Calculated properties

PbMg₈Cd₇Se₈S₈ [Cm] / HSEsol / formation energy: -1.08 eV/atom
MgGa₂SiN₄ [I4̄2m] / r2SCAN meta-GGA / density: 4.69 g/cm³ / energy above competing phases: 29 meV/atom / cohesive energy: 4.87 eV/atom
GdAg3Se3 [R-3], (0001) surface / r2SCAN meta-GGA / surface energy: 0.21 J/m2
Sr₂Sb₂O₇ [Imma] / r2SCAN meta-GGA / electronic permittivity by r2SCAN: 3.71
In₄PbBi₃ (110) [I4/mcm] / r2SCAN+rVV10 / surface energy: 0.55 J/m2
Fe₃CoAl₄ [I4/mmm] / r2SCAN meta-GGA / density: 5.69 g/cm³ / energy above competing phases: 56 meV/atom / cohesive energy: 4.40 eV/atom / states at Fermi level: 0.40 per eV per atom
HfNb₂C₃ [Immm], slab: large / r2SCAN meta-GGA / adsorption energy of H by r2SCAN: 0.189 eV
β-Li3PO4 [Pmn21] / HSE06 hybrid DFT / formation energy: -2.51 eV/atom [experiment: formation enthalpy = -2096 kJ/mol (powder, 298.15 K, evaluated thermochemical data)]
WRuP [Pnma] / r2SCAN meta-GGA / formation energy: -0.36 eV/atom
AgHg₂O₂(NO₃) [Pnma] / HSE06 hybrid DFT / computed least direct gap: 2.01 eV
Co₂MnSb (100) [P4/mmm], slab: large / RPBE / adsorption energy of H by RPBE: -0.21 eV / adsorption energy of S by RPBE: -1.29 eV / adsorption energy of H less that of S by RPBE: 1.08 eV
Sc6MoO12 [R-3] / r2SCAN meta-GGA / electronic permittivity by r2SCAN: 5.12
YFeW₂O₈ [P1̄] / r2SCAN+U / shear modulus: 52 GPa / Young's modulus: 138 GPa
ScAsTe [P4/nmm] / r2SCAN+rVV10 / density: 6.21 g/cm³ / energy above competing phases: 40 meV/atom / cohesive energy: 4.36 eV/atom / states at Fermi level: 0.31 per eV per atom
RuBe3 [I4/mmm], (213) surface / r2SCAN meta-GGA / surface energy: 2.51 J/m2
ScGeSe [P4/nmm], neutral Se vacancy (VSe) / r2SCAN meta-GGA / change of the net moment by a vacancy: 0.00 μB
Bi2Ti2O7 [Fd-3m] / HSE06 hybrid DFT / formation energy: -2.22 eV/atom
MgZn₇Te₈O₃₂ (021) [C2] / r2SCAN meta-GGA / surface energy: 0.86 J/m2
BiSb [R3m] / r2SCAN+D4 / magnetic moment: 0.00 μB/atom
NaCuMgTe2 [P3m1] / r2SCAN+rVV10 / energy of the cheapest swap of two unlike atoms: 0.08 eV
Ba₄Zn [I4/mmm] / r2SCAN+rVV10 / elongation of the equilibrium shape: 1 / flatness of the equilibrium shape: 1.141 / share of the equilibrium shape on its main form of face: 36 % / mean surface energy of the equilibrium shape: 0.41 J/m² / formation energy of a 5 nm particle: 0.091 eV per atom / sphericity of the equilibrium shape: 0.93
BaMg₅Ag₂ [Immm] / r2SCAN meta-GGA / density: 3.83 g/cm³ / energy above competing phases: 25 meV/atom / states at Fermi level: 0.62 per eV per atom
tetragonal Na₃PS₄ / HSE06 hybrid DFT / computed least direct gap: 3.37 eV [experiment: band gap = 4.05 eV (powder, UV-vis diffuse reflectance)]
BaIr₂Sn₂ [P4/nmm] / r2SCAN+rVV10 / formation energy: -0.49 eV/atom
SrMg5 [Pmma] / r2SCAN meta-GGA / bulk modulus: 28 GPa
MnZr₈Si₇O₃₂ [C2] / PBE0 / computed band gap: 3.78 eV
MgSiO₃ ilmenite (21̄1̄6) / r2SCAN meta-GGA / surface energy: 1.34 J/m2
A15 Mo3Os [Pm-3n], (321) surface / r2SCAN+rVV10 / work function: 4.40 eV
Be₁₅SnSe₈S₈ [Cm], no spin / r2SCANh / formation energy: -0.97 eV/atom
Ca₂Mn₃O₈ [C2/m] / r2SCAN meta-GGA / density: 4.16 g/cm³ / energy above competing phases: -43 meV/atom / cohesive energy: 5.34 eV/atom
Pt₂Te₃ [R3̄m] / r2SCAN+D4 / magnetic moment: 0.00 μB/atom
BiGa2Se4 [P4/nnc] / r2SCAN meta-GGA / density: 5.62 g/cm³ / energy above competing phases: -35 meV/atom / cohesive energy: 3.22 eV/atom